Ge3SiO8 [C2/m] / rigid-ion Morse (force field) / bulk elastic modulus: 287 GPa
Al₃GaSb₂As₂ [Pm] / LDA / bulk elastic modulus: 64 GPa
Hf₂CN [P4/mmm] / LDA / bulk elastic modulus: 289 GPa
PbSiS3 [R3c] / PET-MAD-S 1.6 (machine-learned potential) / bulk elastic modulus: 23 GPa
Ga₈P₆AsSb [Cm] / MACE-MPA-0 (machine-learned potential) / bulk elastic modulus: 74 GPa
Fe₂TeSe₃ [Pm] / PET-OMat-S (machine-learned potential) / bulk elastic modulus: 128 GPa
Li4C2P3N [Amm2] / PET-OMat-S (machine-learned potential) / bulk elastic modulus: 23 GPa
NiCuAl [P3m1] / GGA-PBE / bulk elastic modulus: 133 GPa
AlGa₂In₃P₆ [Pm] / GFN1-xTB (tight binding) / bulk elastic modulus: 72 GPa
NbW2V3C3 [R3] / PET-OMat-S (machine-learned potential) / bulk elastic modulus: 247 GPa
Pb₄S₃Se [Pmmm] / r²SCAN / bulk elastic modulus: 56 GPa
B6P5N [Cm] / MACE-MPA-0 (machine-learned potential) / bulk elastic modulus: 153 GPa
Al₆Sr₄O₁₃ [I-43m] / SevenNet-l3i5 (machine-learned potential) / bulk elastic modulus: 85 GPa
ZrCeO₂S₂ [R3m] / SevenNet-l3i5+D3(BJ) (machine-learned potential) / bulk elastic modulus: 47 GPa
Y₃SbP₂ [Immm] / MACE-MPA-0 (machine-learned potential) / bulk elastic modulus: 78 GPa
WSiC₂ [P6₃mc] / GGA-PBE / bulk elastic modulus: 220 GPa
TaRb₂CsO₈ [I-42m] / LDA / bulk elastic modulus: 42 GPa
LuYN₂ [P4/mmm] / GGA-PBE / bulk elastic modulus: 168 GPa
In₄AsP₂Sb [I-42m] / GGA-PBEsol / bulk elastic modulus: 56 GPa
FeCoNi [I4mm] / MEAM (force field) / bulk elastic modulus: 193 GPa [measured: FeCoNi (alloy, Fm-3m): bulk modulus = 177 GPa (from single-crystal sound velocities)]
TiHf₂C₃ [P-3m1] / PET-MAD-S 1.6 (machine-learned potential) / bulk elastic modulus: 222 GPa
SnZrSrBaO₆ [F-43m] / MACE-MPA-0 (machine-learned potential) / bulk elastic modulus: 144 GPa
GaInAl₂O₆ [R3] / MACE-MPA-0 (machine-learned potential) / bulk elastic modulus: 192 GPa
Ge₃Si₁₁ [Imm2] / GFN1-xTB (tight binding) / bulk elastic modulus: 82 GPa
In₂CS [P3m1] / PET-MAD-S 1.6 (machine-learned potential) / bulk elastic modulus: 71 GPa
H₄MgCdO₄ [C2/m] / PBE+D3(BJ) / bulk elastic modulus: 53 GPa
Sn₆CuAu₅ [P-3m1] / GGA-PBE / bulk elastic modulus: 75 GPa
Ge₅C₃ [P-43m] / PET-OMat-S (machine-learned potential) / bulk elastic modulus: 125 GPa
Sn₂CdCl₆ [P-31m] / GGA-PBEsol / bulk elastic modulus: 39 GPa
MoWSi₄ [C2/m] / PET-MAD-S 1.6 (machine-learned potential) / bulk elastic modulus: 196 GPa
Sn₂GeSi₃N₈ [Pm] / PET-OMAD-S (machine-learned potential) / bulk elastic modulus: 135 GPa
Ga₂PAs [C2] / r²SCAN / bulk elastic modulus: 80 GPa